{"formula": "Co₄Ni₃Cu", "sg": "Pmmm", "case": "-1.5% uniaxial strain along [010]", "xc": "EAM (force field)", "volume [Å³/atom]": 11.1}
{"formula": "PbGe", "sg": "P3m1", "xc": "r2SCAN+rVV10", "density of states within about 0.2 eV of the Fermi level [states/eV per atom]": 0.342}
{"formula": "Co2CuAl", "sg": "P3m1", "xc": "PET-OMat-S (machine-learned potential)", "formation energy [eV/atom]": -0.01}
{"formula": "Cd₃Se₂Te", "sg": "Cmc2₁", "xc": "HSE06@PBE", "calculated smallest direct gap [eV]": 1.029}
{"formula": "Al₂PAs", "sg": "P3m1", "xc": "PBE", "calculated smallest direct gap [eV]": 1.867}
{"formula": "tetragonal PbO", "xc": "PBE+D3(BJ)", "hole mass (harmonic mean over directions) [m_e]": 2.833}
{"formula": "TaMoN₂", "sg": "P6₃/mmc", "case": "+0.75% biaxial strain in the (10-10) plane", "xc": "r²SCAN", "volume [Å³/atom]": 10.6}
{"formula": "LaAg₂In", "sg": "Fm-3m", "case": "+3% biaxial strain in the (110) plane, other dimensions held", "xc": "r²SCAN", "density of states within about 0.2 eV of the Fermi level [states/eV per atom]": 0.399, "mean Fermi velocity [10⁵ m/s]": 6.261, "energy relative to the unstrained cell [meV/atom]": 18.45, "mean in-plane stress, positive in tension [GPa]": 3.904}
{"formula": "Ba₂NbSnO₆", "sg": "P4/mmm", "case": "-2.25% biaxial strain in the (001) plane", "xc": "PET-MAD-S 1.6 (machine-learned potential)", "energy relative to the unstrained cell [meV/atom]": 15.20, "mean in-plane stress, positive in tension [GPa]": -8.127}
{"formula": "CuI₂", "sg": "P4/mmm", "xc": "LDA", "remark": "doubtful", "density of states within about 0.2 eV of the Fermi level [states/eV per atom]": 0.503}
{"formula": "macedonite (PbTiO₃)", "case": "-1.6% biaxial strain in the (110) plane", "xc": "GW (G0W0 from PBE)", "calculated smallest direct gap [eV]": 3.762}
{"formula": "WMoN₂", "sg": "P3m1", "xc": "PET-OMAD-S (machine-learned potential)", "elastic constant C44 [GPa]": 55.25}
{"formula": "LaHo₃N₄", "sg": "Pm-3m", "xc": "PBEsol", "volume [Å³/atom]": 15.1}
{"formula": "wurtzite GaN", "xc": "r²SCAN", "remark": "without LO-TO splitting", "highest zone-center phonon frequency [cm-1]": 697, "experimental value": "highest zone-centre phonon 692 cm⁻¹ (300 K, inelastic x-ray scattering)"}
{"formula": "Ti2N2S", "sg": "Cmc21", "xc": "HSE06", "calculated band gap [eV]": 2.24}
{"formula": "TiWCP", "sg": "P-6m2", "case": "+0.5% uniaxial strain along [0001]", "xc": "PBEsol", "volume [Å³/atom]": 12.3}
{"formula": "TiBr₂", "case": "2D form, +1.2% uniaxial strain along a shortest lattice vector", "xc": "PBEsol", "energy relative to the unstrained cell [meV/atom]": 1.010, "uniaxial stress, positive in tension [N/m]": 0.877}
{"formula": "InGaSe₂", "sg": "P3m1", "case": "+1.5% uniaxial strain along [11-20]", "xc": "LDA", "remark": "doubtful: the gap is so narrow that the bands may be crossed or inverted", "calculated smallest direct gap [eV]": 0.058}
{"formula": "SnPtS₄", "sg": "P2/m", "case": "+2% biaxial strain in the (001) plane", "xc": "PBE+D3(BJ)", "hole mass (harmonic mean over directions) [m_e]": 0.565, "energy relative to the unstrained cell [meV/atom]": 4.998, "mean in-plane stress, positive in tension [GPa]": 2.024}
{"formula": "BaAg₂O₂", "sg": "I4₁/amd", "case": "+1% biaxial strain in the (110) plane", "xc": "PBEsol", "energy relative to the unstrained cell [meV/atom]": 1.182, "mean in-plane stress, positive in tension [GPa]": 1.107}
{"formula": "YLuSi₂O₇", "sg": "C2", "xc": "PBE", "hole mass (harmonic mean over directions) [m_e]": 2.646}
{"formula": "WVO₄", "sg": "Cmmm", "xc": "PBE", "remark": "doubtful: it includes the strain energy of another functional's geometry", "formation energy [eV/atom]": -2.12}
{"formula": "AlBN₂", "sg": "P3m1", "case": "-1.5% biaxial strain in the (0001) plane", "xc": "HSE06@PBE", "calculated band gap [eV]": 4.72}
{"formula": "Ni₂InBi", "sg": "P4mm", "case": "at 8 GPa", "xc": "r²SCAN", "volume [Å³/atom]": 16.5}
{"formula": "Hf₃Mo₃C₂N₄", "sg": "P-3m1", "case": "at 20 GPa", "xc": "r²SCAN", "density of states within about 0.4 eV of the Fermi level [states/eV per atom]": 0.392}
{"formula": "Sn4Ge3Si5", "sg": "Cm", "case": "at 2 GPa", "xc": "GFN1-xTB (tight binding)", "volume [Å³/atom]": 26.2}
{"formula": "SnC₂O₆", "sg": "C2", "xc": "SevenNet-l3i5 (machine-learned potential)", "lowest optical phonon at the zone centre (negative if imaginary) [cm⁻¹]": 89.86}
{"formula": "Na3AsSe4", "sg": "P-421c", "case": "at 3 GPa", "xc": "LDA", "lattice constant a [Å]": 6.950, "lattice constant c [Å]": 6.949, "density [g/cm³]": 4.549, "mean distance to the nearest neighbour [Å]": 2.530, "mean distance from the Se site to its first shell of neighbours [Å]": 2.334}
{"formula": "HfZrO₄", "sg": "Pc", "case": "at 12 GPa", "xc": "HSE06@PBE", "calculated smallest direct gap [eV]": 6.272}
{"formula": "VReS₄", "sg": "P-6m2", "xc": "PBE", "density of states within about 0.2 eV of the Fermi level [states/eV per atom]": 0.874}
{"formula": "Pb₂BiTaO₆", "sg": "Pmm2", "xc": "PBE", "remark": "doubtful", "hole mass (harmonic mean over directions) [m_e]": 1.300}
{"formula": "Rh₂O₃", "sg": "R-3c", "case": "-0.8% biaxial strain in the (0001) plane", "xc": "PBE", "lattice constant a [Å]": 5.134, "lattice constant c [Å]": 14.16, "density [g/cm³]": 7.822, "mean distance to the nearest neighbour [Å]": 2.043, "shortest distance from O to its first shell of neighbours [Å]": 2.043, "longest distance from O to its first shell of neighbours [Å]": 2.081, "experimental value": "unstrained Rh2O3 (corundum type, R-3c): a = 5.11, c = 13.82 Å; unstrained Rh2O3 (rhombohedral, R-3c): density 8.2 g/cm³"}